DFT results

At the OFR2 level, magnesium zinc telluride (MgZnTe<sub>2</sub>) (space group Pmc2<sub>1</sub>, No. 26) (+1.2% (100) biaxial strain) shows a calculated band-gap energy of 1.8 eV.
According to DFT (r2SCAN), cadmium lead tin telluride (CdPb<sub>3</sub>Sn<sub>2</sub>Te<sub>6</sub>) (space group Pm, No. 6) (at p = 3 GPa) has a lowest q = 0 optical phonon frequency ν<sub>opt</sub> (minus sign if imaginary) of 22.60 cm^-1.
According to optB88-vdW, CdNbPt<sub>2</sub> intermetallic (space group P4/mmm, No. 123) (remark: doubtful) has an average Fermi velocity of 5.934 10⁵ m/s.
According to DFT (r2SCAN), Nb<sub>2</sub>MoCo intermetallic (space group P4/mmm, No. 123) (uniaxial [001] strain of +2.4%) has a length of lattice vector a of 3.176 Å, a length of lattice vector c of 6.300 Å, a mass density of 8.903 g/cm³, a mean distance to the closest neighbouring atom of 2.737 Å, a shortest Mo–neighbor distance in the first coordination shell of 2.756 Å and a longest Mo bond length in the first coordination shell of 3.176 Å.
According to PET-MAD-S 1.6+D3(BJ) (machine-learned potential), Sr5MgO6 (space group C2/m) (+2% biaxial strain in the (100) plane) has a volume per atom of 16 Å^3/atom.
At the SevenNet-l3i5 (machine-learned potential) level, Hg<sub>4</sub>CdSeTe<sub>4</sub> (space group R3m, No. 160) ((11-20)-plane biaxial strain: +4.5%, cell clamped out of plane) shows an E<sub>strain</sub> of 32.17 meV per atom and an average in-plane stress (tensile positive) of 2.931 GPa.
At the SevenNet-0 (machine-learned potential) level, WMoRu<sub>5</sub>Cu intermetallic (space group Amm2, No. 38) shows a polycrystalline shear modulus in the Voigt-Reuss-Hill approximation of 45.88 GPa, an E<sub>Hill</sub> of 130.5 GPa, a Poisson's ratio from the Hill-averaged bulk and shear moduli of 0.422, a longitudinal wave speed c<sub>L</sub> in a polycrystal of 5.253 km s⁻¹, a S-wave velocity of the polycrystalline material of 1.930 km s⁻¹ and a Debye temperature derived from elastic moduli of 268.8 K.
At the hybrid DFT (HSE06) level, rubidium gold iodide (Rb<sub>2</sub>AuI) (space group Cmcm, No. 63) (remark: without LO-TO splitting) shows a highest optical phonon frequency at Γ of 93 cm^-1.
According to hybrid DFT (HSE06), AlB2-type ScB<sub>2</sub> (+0.8% (0001) biaxial strain) has a volume per atom of 10 Å^3/atom. As measured, unstrained ScB2 (P6/mmm) has a volume of 10.08 Å³/atom (diffraction).
According to DFT (LDA), molybdenum arsenide (MoAs) (space group P4/nmm, No. 129) (remark: without LO-TO splitting) has a highest optical phonon frequency at Γ of 271 cm^-1.
According to r2SCAN+D3(BJ), SO<sub>3</sub> (space group P2<sub>1</sub>/c, No. 14) (+2% (010) biaxial strain) (remark: without LO-TO splitting) has a highest optical phonon frequency at Γ of 1525 cm^-1.
According to DFT-PBEsol, potassium lithium fluoride (KLi<sub>2</sub>F<sub>3</sub>) (space group Immm, No. 71) (remark: without LO-TO splitting) has a highest optical phonon frequency at Γ of 471 cm^-1.
According to DFT (LDA), ZnPd5Al4 (space group P4/mmm) has a formation energy from the elements of -0.9 eV/atom.
According to DFT-PBEsol, In<sub>5</sub>As<sub>2</sub>Sb<sub>3</sub> (space group Imm2, No. 44) has a volume per atom of 32 Å^3/atom.
According to DFT-PBEsol, wurtzite CdSe (-1.5% (11-20) biaxial strain) has an E<sub>strain</sub> of 2.778 meV per atom and an average in-plane stress (tensile positive) of -0.972 GPa.
According to SevenNet-0 (machine-learned potential), magnesium zinc oxide (Mg<sub>3</sub>ZnO<sub>4</sub>) (space group Pmmm, No. 47) has a formation energy from the elements of -2.4 eV/atom.
According to hybrid DFT (HSE06), Pb4As2ClBr (space group P2/m) has a formation energy from the elements of -0.5 eV/atom.
According to DFT-PBEsol, manganese rhenium gallium silicide (Mn<sub>3</sub>ReGa<sub>4</sub>Si<sub>4</sub>) (space group I4mm, No. 107) has a formation energy from the elements of -0.3 eV/atom.
At the HSEsol level, PdNi<sub>2</sub>Ga intermetallic (space group P4/mmm, No. 123) (-1.6% (110) biaxial strain) shows a mean density of states in a window of roughly ±0.2 eV centred on E<sub>F</sub> of 0.227 states/eV per atom, a spin polarisation of the electronic states near the Fermi level of -13.78 %, a max. atomic spin moment m<sub>s</sub> of 0.674 μB, an E<sub>strain</sub> of 2.168 meV per atom and an average in-plane stress (tensile positive) of -5.269 GPa.
At the hybrid DFT (HSE06) level, Al<sub>2</sub>InP<sub>2</sub>As (space group I-4m2, No. 119) shows a calculated lowest direct bandgap of 2.506 eV.
At the DFT-PBEsol level, Ti2ZnGe3 (space group Amm2) (+2% biaxial strain in the (100) plane) shows a volume per atom of 16 Å^3/atom.
At the PET-OMat-S+D3(BJ) (machine-learned potential) level, ZrRhBi intermetallic (space group F-43m, No. 216) (remark: without LO-TO splitting) shows a highest optical phonon frequency at Γ of 197 cm^-1.
At the hybrid DFT (HSE06) level, iron cobalt germanide (Fe<sub>3</sub>Co<sub>4</sub>Ge) (space group P4/mmm, No. 123) (at p = 2 GPa) shows a calculated band-gap energy of 0.0 eV.
According to DFT-PBEsol, Ga<sub>2</sub>PSb (space group R3m, No. 160) (-2.4% (0001) biaxial strain) has an E<sub>strain</sub> of 12.97 meV per atom and an average in-plane stress (tensile positive) of -3.722 GPa.
At the DFT (r2SCAN) level, NdOs2Al2B (space group P4/mmm) shows a magnetization M of 0.6 μ_B/atom.
At the vdW-DF-cx level, magnesium indium aluminum oxide (MgInAlO<sub>4</sub>) (space group R3m, No. 160) (uniaxial [0001] strain of +1%) shows a calculated lowest direct bandgap of 2.872 eV.
According to hybrid DFT (HSE06), Ruddlesden–Popper Ti<sub>3</sub>Sr<sub>4</sub>O<sub>10</sub> (+0.8% (110) biaxial strain) has a calculated band-gap energy of 3.3 eV. When Ti3Sr4O10 (I4/mmm) is measured, the band gap is 3.39 eV (film, 49.3 nm, in the basal plane, ellipsometry and reflectivity).
According to DFT-PBEsol, rock-salt SrO (space group Fm-3m) (+2.25% uniaxial strain along [001]) has a lowest q = 0 optical phonon frequency ν<sub>opt</sub> (minus sign if imaginary) of 148.4 cm^-1.
At the SCAN+rVV10 level, SrGe<sub>2</sub>Cl<sub>6</sub> (space group C2/m, No. 12) shows a formation energy from the elements of -1.5 eV/atom.
According to PET-OMAD-S (machine-learned potential), Hf<sub>2</sub>B<sub>3</sub>C (space group Imm2, No. 44) (at the lattice parameters of Y<sub>2</sub>B<sub>3</sub>C) (remark: without LO-TO splitting) has a highest optical phonon frequency at Γ of 717 cm^-1.
According to hybrid DFT (HSE06), lead hafnium selenide (PbHfSe<sub>3</sub>) (space group P-1, No. 2) (remark: doubtful: two programs disagree under PBEsol) has a volume per atom of 30 Å^3/atom.
At the PET-OMAD-S+D3(BJ) (machine-learned potential) level, CS<sub>2</sub> (space group Cmce, No. 64) (remark: doubtful: it relaxed to a cell whose proportions differ from the given one's by over 8%) shows a volume per atom of 23 Å^3/atom.